DFT results

r2SCAN+U gives Li4Mo5O10 (C2) a net magnetization of 0.1 Bohr magnetons per atom.
r2SCAN meta-GGA predicts that tetragonal PbWO4 (lead tungstate) (I4_1/amd, no. 141) has an average volume per atom of 17 Å³ per atom. In experiments on PbWO4 (I41/a), the volume is 14.81 Å³/atom (290 K, diffraction).
DFT (PBE) gives cubic perovskite RbMgF3 (Pm-3m) a D_calc of 3.93 g/cc, an E_hull (compound itself excluded from the hull) of -17 meV per atom and an atomisation energy per atom of 4.38 eV/atom.
r2SCAN+rVV10 gives Cs2AgBiF11 (P1) (remark: the magnetic order is undecided) a maximum on-site magnetic moment of 0.48 μB, a magnetisation μ0M of 0.04 T and a magnetic energy difference ΔE = E_other − EFM (lowest-energy other order) of 0.0 meV per magnetic atom.
r2SCAN meta-GGA gives tetragonal VCrBeB2 (P4_2/mnm, no. 136) a bulk modulus of 220 GPa.
DFT (PBE) predicts that orthorhombic LuYAl2O6 (Pmc2_1, no. 26) has a net magnetization of 0.0 Bohr magnetons per atom.
r2SCAN meta-GGA gives tetragonal LaMnFeP2 (I-4m2, no. 119) an average volume per atom of 17 Å³ per atom.
PBEsol+U+V (U and V by linear response) predicts that monoclinic FeMoO(PO4) (C2/c, no. 15) (element: Fe) has a maximum local magnetic moment (PBEsol+U+V) of 3.44 μB.
DFT (PBE) predicts that tetragonal Ta2Os5AlB2 (P4/mbm, no. 127) has a ΔEf of -0.4 eV/atom.
r2SCAN+rVV10 predicts that trigonal MnCuSeAt (P3m1, no. 156) has a net magnetization of 0.0 Bohr magnetons per atom.
r2SCAN meta-GGA gives tetragonal ScIrPt2 (P4/mmm, no. 123) a ΔEf of -0.9 eV/atom.
r2SCAN meta-GGA predicts that rhombohedral LaIr5PbB2 (R-3m, no. 166) (ISPIN = 1) has an average volume per atom of 16 Å³ per atom.
r2SCAN+D4 predicts that monoclinic BiSb2S2 (C2/m, no. 12) has a net magnetization of 0.0 Bohr magnetons per atom.
r2SCAN meta-GGA gives cubic ReBe20B2 (Fd-3m, no. 227) a D_calc of 3.56 g/cc, an E_hull (compound itself excluded from the hull) of 78 meV per atom, an atomisation energy per atom of 4.17 eV/atom and a DOS at the Fermi level of 0.17 per eV per atom.
r2SCAN+D4 gives monoclinic AuPClF3 (P2_1/m, no. 11) an average volume per atom of 19 Å³ per atom. In the lab, AuPClF3 (Pnma) shows a volume of 19.26 Å³/atom (diffraction).
r2SCAN+rVV10 predicts that tetragonal LiMnP (P4/nmm, no. 129) has a ΔEf of -0.7 eV/atom.
DFT (PBE) gives monoclinic GaVMoO7 (Pm, no. 6) an average volume per atom of 31 Å³ per atom.
rev-vdW-DF2 gives LiGeP (R-3m) a net magnetization of 0.0 Bohr magnetons per atom.
LAK predicts that rhombohedral K4ZnP2 (R-3m, no. 166) has a ΔEf of -0.6 eV/atom.
r2SCAN meta-GGA predicts that monoclinic Cu2NiSnS4 (copper nickel tin sulfide) (C2, no. 5) has an average volume per atom of 19 Å³ per atom.
HSE06 hybrid DFT gives rhombohedral KTlI2 (R-3m, no. 166) an average volume per atom of 45 Å³ per atom.
r2SCAN meta-GGA gives cubic HfZrCo4 (F-43m, no. 216) a net magnetization of 0.7 Bohr magnetons per atom.
r2SCAN meta-GGA gives rhombohedral CoMnS2 (R-3m, no. 166) a net magnetization of 0.0 Bohr magnetons per atom.
r2SCAN meta-GGA predicts that Mn2Se3 (R-3c) has a D_calc of 5.45 g/cc, an E_hull (compound itself excluded from the hull) of 40 meV per atom, an atomisation energy per atom of 3.55 eV/atom and a DOS at the Fermi level of 0.35 per eV per atom.
r2SCAN meta-GGA gives tetragonal SrLaRuO4 (I4mm, no. 107) a D_calc of 6.71 g/cc, an E_hull (compound itself excluded from the hull) of 83 meV per atom, an atomisation energy per atom of 5.90 eV/atom and a DOS at the Fermi level of 0.24 per eV per atom.
DFT (PBEsol) predicts that monoclinic Cs2ThF6 (C2/m, no. 12) has a ΔEf of -3.6 eV/atom.
r2SCAN+U gives triclinic Mn2CrTcO6 (P1, no. 1) an average volume per atom of 11 Å³ per atom.
r2SCAN+D3 predicts that wurtzite copper(I) iodide (P6_3mc, no. 186) has a D_calc of 5.92 g/cc and an E_hull (compound itself excluded from the hull) of 11 meV per atom. Measurements on CuI (F-43m) find a density of 5.63 g/cm³ (298 K).
r2SCAN+rVV10 predicts that monoclinic KAu2BiP2 (C2/c, no. 15) has a D_calc of 7.89 g/cc, an E_hull (compound itself excluded from the hull) of 117 meV per atom and an atomisation energy per atom of 3.23 eV/atom.
r2SCAN meta-GGA predicts that hexagonal MoCrB4 (P6/mmm, no. 191) has a ΔEf of -0.3 eV/atom.
DFT (PBE) predicts that Li3SmBi2 (P-3m1) (remark: 4f moments left out) has a net magnetization of 0.0 Bohr magnetons per atom.
r2SCAN meta-GGA gives monoclinic MnIF7 (C2/m, no. 12) an average volume per atom of 15 Å³ per atom.